We ran SevenNet-0 (machine-learned potential) on Ge$_2$SSe$_3$ (C2) and found that its compression modulus is 15 GPa.

We ran GGA-PBEsol on B8 magnesium telluride and found that its compression modulus is 50 GPa.

When Lu2SiGe (Pmn21) is calculated with SevenNet-l3i5 (machine-learned potential), the compression modulus is 94 GPa.

We ran MACE-MPA-0 (machine-learned potential) on LaY (P-6m2) and found that its compression modulus is 35 GPa.

When Ge2 O8 Sn1 Ti1 (Cmmm) is calculated with GGA-PBEsol, the compression modulus is 219 GPa.

When LiMg2 (P-3m1) is calculated with GGA-PBEsol, the compression modulus is 28 GPa.

When Pb$_2$SbBr (P3m1) (on the lattice of Pb2SbI) is calculated with PET-MAD-S 1.6 (machine-learned potential), the compression modulus is 8 GPa.

We ran PET-MAD-S 1.6 (machine-learned potential) on GaIn$_2$As$_3$ (P3m1) and found that its compression modulus is 57 GPa.

We ran MACE-MPA-0 (machine-learned potential) on Ga$_2$ScYO$_6$ (R3) and found that its compression modulus is 162 GPa.

We ran r²SCAN on Al$_2$PtTi (Fm-3m) (on the lattice of TiNiAl2) and found that its compression modulus is 205 GPa.

We ran GGA-PBE on cubic perovskite yttrium monoaluminate and found that its compression modulus is 200 GPa. Experimentally, YAlO3 (Pnma) has a bulk modulus of 192 GPa.

When CoFeMn$_2$ (Pmmm) is calculated with DFT-LDA, the compression modulus is 255 GPa.

We ran PET-OMAD-S (machine-learned potential) on K2Zn3P2I2 (Ima2) (remark: doubtful) and found that its compression modulus is 19 GPa.

When NbTaAs$_2$ (Imm2) is calculated with GGA-PBEsol, the compression modulus is 184 GPa.

When Ti$_4$Si$_3$Ge (P2/m) is calculated with MACE-MPA-0 (machine-learned potential) (remark: doubtful), the compression modulus is 121 GPa.

We ran GGA-PBEsol on AlIn$_2$LuO$_6$ (R3) and found that its compression modulus is 170 GPa.

When LiNa$_2$ClBr$_2$ (P3m1) is calculated with PET-MAD-S 1.6 (machine-learned potential), the compression modulus is 25 GPa.

When AgBiV2O7 (C2) is calculated with PET-OMAD-S (machine-learned potential), the compression modulus is 55 GPa.

We ran PBE+D3(BJ) on MgCdBr$_2$I$_2$ (Pmm2) and found that its compression modulus is 14 GPa.

When cubic germanium(II) telluride is calculated with PET-MAD-S 1.6 (machine-learned potential), the compression modulus is 50 GPa. Experimentally, GeTe (R3m) has a bulk modulus of 49.9 GPa.

When AlInCu$_2$O$_4$ (P2/m) is calculated with SevenNet-l3i5+D3(BJ) (machine-learned potential), the compression modulus is 159 GPa.

When Ta$_2$HfC$_3$ (P2$_1$/m) is calculated with PET-OMAD-S (machine-learned potential), the compression modulus is 282 GPa.

We ran MACE-MPA-0 (machine-learned potential) on NaCl-type scandium monosulphide and found that its compression modulus is 105 GPa.

We ran MACE-MPA-0 (machine-learned potential) on In$_2$Co$_3$Mn$_3$N$_2$ (Pmmm) and found that its compression modulus is 147 GPa.

We ran PET-OMAD-S (machine-learned potential) on Al$_4$Sb$_3$P (P-43m) and found that its compression modulus is 57 GPa.

We ran GGA-PBEsol on rock-salt aluminium nitride and found that its compression modulus is 263 GPa. Experiment gives it a bulk modulus of 221 GPa (rock-salt, high-pressure phase, zero-pressure value, energy-dispersive XRD).

We ran PET-OMat-S (machine-learned potential) on Co$_2$RuMnSi$_2$ (P-3m1) and found that its compression modulus is 206 GPa.

We ran PET-MAD-S 1.6 (machine-learned potential) on Nb$_2$Hf$_7$ (P-6m2) and found that its compression modulus is 104 GPa.

We ran PET-OMat-S (machine-learned potential) on Al$_3$GaAs$_3$Sb (Ima2) and found that its compression modulus is 59 GPa.

We ran PET-MAD-S 1.6 (machine-learned potential) on La5N4Sb (C2/m) and found that its compression modulus is 72 GPa.

When anti-NiAs-type niobium(III) nitride is calculated with PET-OMAD-S (machine-learned potential), the compression modulus is 303 GPa. In experiments on NbN (hexagonal epsilon, P63/mmc), the bulk modulus is 373 GPa (ceramic, 300 K, ultrasonic measurements).

When GaInSb$_2$ (P3m1) is calculated with GGA-PBE, the compression modulus is 39 GPa.